Calculated properties

## TiV2NbO8 in Cmmm, +2.4% biaxial strain in the (100) plane
r²SCAN+D3(BJ) results
density of states within about 0.4 eV of the Fermi level: 0.329 states/eV per atom
spin polarisation near the Fermi level: 99.76 %
largest spin moment on one atom: 1.174 μB

## iron cobalt silicide Fe3Co3Si2 in R3m, No. 160, -4.5% biaxial strain in the (0001) plane, other dimensions held
LDA results
net moment: 1.27 μB per atom
expt.: unstrained Fe1.5Co1.5Si (alloy, Fm-3m): saturation moment per atom 1.405 μB (1.8 K, SQUID magnetometry)

## intermetallic PdCoNi6 in P4/mmm, No. 123
SevenNet-l3i5 (machine-learned potential) results
lowest optical phonon at the zone centre (negative if imaginary): 116.0 cm⁻¹

## Rb2Zn3GeAs4 in C222, No. 21, -2% biaxial strain in the (001) plane
PBEsol results
longest distance from Zn to its first shell of neighbours: 2.922 Å
strain normal to the (001) plane: 1.663 %

## scandium silver carbide ScAgC2 in P4/nmm, No. 129, at 2 GPa
PBE results
density of states within about 0.2 eV of the Fermi level: 0.210 states/eV per atom

## MoPAs in Cm, No. 8, +2.4% uniaxial strain along [100], other dimensions held
r2SCAN results
computed band gap: 0.00 eV

## α-PbO2-type tin(IV) oxide
PBEsol results
remark: without LO-TO splitting
top optical phonon: 713 cm⁻¹
expt.: SnO2 (P42/mnm): highest zone-centre phonon 781 cm⁻¹ (Raman)

## fluorite-type cobalt disilicide
r²SCAN+rVV10 results
remark: without LO-TO splitting
top optical phonon: 355 cm⁻¹

## zirconium platinum nickel silicide ZrPtNi2Si4 in Pm, No. 6
PBEsol results
density of states within about 0.2 eV of the Fermi level: 0.396 states/eV per atom

## beta-PbO2 in P42/mnm
r²SCAN+D3(BJ) results
bulk modulus: 145 GPa
expt.: bulk modulus 170 GPa

## NaTiSSe in Pmm2, No. 25
SevenNet-0 (machine-learned potential) results
remark: without LO-TO splitting
top optical phonon: 303 cm⁻¹

## tetragonal molybdenum digermanide
PBE results
volume: 15.4 Å³ per atom
expt.: MoGe2 (Pnma): volume 15.65 Å³/atom (diffraction)

## cadmium zinc tin oxide CdZnSn2O6 in R3, No. 146
PBEsol results
lattice constant a: 5.415 Å
lattice constant c: 14.42 Å
density: 6.956 g/cm³
mean distance to the nearest neighbour: 2.065 Å
shortest distance from Cd to its first shell of neighbours: 2.200 Å
longest distance from Cd to its first shell of neighbours: 2.463 Å

## W3GeSi5 in Cm, No. 8, +3% uniaxial strain along [010], other dimensions held
r2SCAN results
mean distance to the nearest neighbour: 2.587 Å
shortest distance from W to its first shell of neighbours: 2.592 Å
longest distance from W to its first shell of neighbours: 2.703 Å

## cubic SrF2 in Fm-3m, -1% biaxial strain in the (110) plane
PET-OMat-S (machine-learned potential) results
remark: without LO-TO splitting
top optical phonon: 281 cm⁻¹
expt.: unstrained SrF2 (fluorite, Fm-3m): highest zone-centre phonon 383 cm⁻¹ (300 K)

## VS2 (vanadium(IV) sulfide), 2D sheet, +1% biaxial strain in its plane
SevenNet-l3i5+D3(BJ) (machine-learned potential) results
remark: without LO-TO splitting
top optical phonon: 466 cm⁻¹

## GaIn2N3 in P-3m1
PBE results
elastic constant C33: 357.6 GPa
elastic constant C44: 91.65 GPa
Poisson's ratio (Hill average): 0.307
longitudinal speed of sound in a polycrystal: 5.872 km/s
transverse speed of sound in a polycrystal: 3.100 km/s
elastic Debye temperature: 451.4 K

## scandium copper indium oxide ScCu2InO4 in C2/m, No. 12, -4.5% biaxial strain in the (010) plane, other dimensions held
LDA+U results
mean electron mass: 0.50 electron masses

## iron cobalt boride FeCoB2 in Pmn21, No. 31
PET-OMat-S (machine-learned potential) results
volume: 7.9 Å³ per atom

## Sn2STe in Pm, +1.5% biaxial strain in the (010) plane
PBE results
remark: doubtful: the gap is so narrow that the bands may be crossed or inverted
computed smallest direct gap: 0.177 eV

## YAg2B2C in I4/mmm, No. 139
PBEsol results
remark: without LO-TO splitting
top optical phonon: 1446 cm⁻¹

## scandium indium gallium nitride Sc3InGaN5 in Cm, No. 8, +2.4% biaxial strain in the (001) plane, other dimensions held
PBEsol results
mean distance to the nearest neighbour: 2.208 Å
shortest distance from Sc to its first shell of neighbours: 2.192 Å
longest distance from Sc to its first shell of neighbours: 2.322 Å

## TaVO5 in I4mm, at 5 GPa
PBEsol results
lattice constant a: 5.069 Å
lattice constant c: 8.934 Å
density: 4.513 g/cm³
mean distance to the nearest neighbour: 1.778 Å
shortest distance from V to its first shell of neighbours: 1.728 Å
longest distance from V to its first shell of neighbours: 1.783 Å

## ordered Sc0.5Al0.5N in P4/mmm, No. 123, at 6 GPa
PBE results
volume: 9.9 Å³ per atom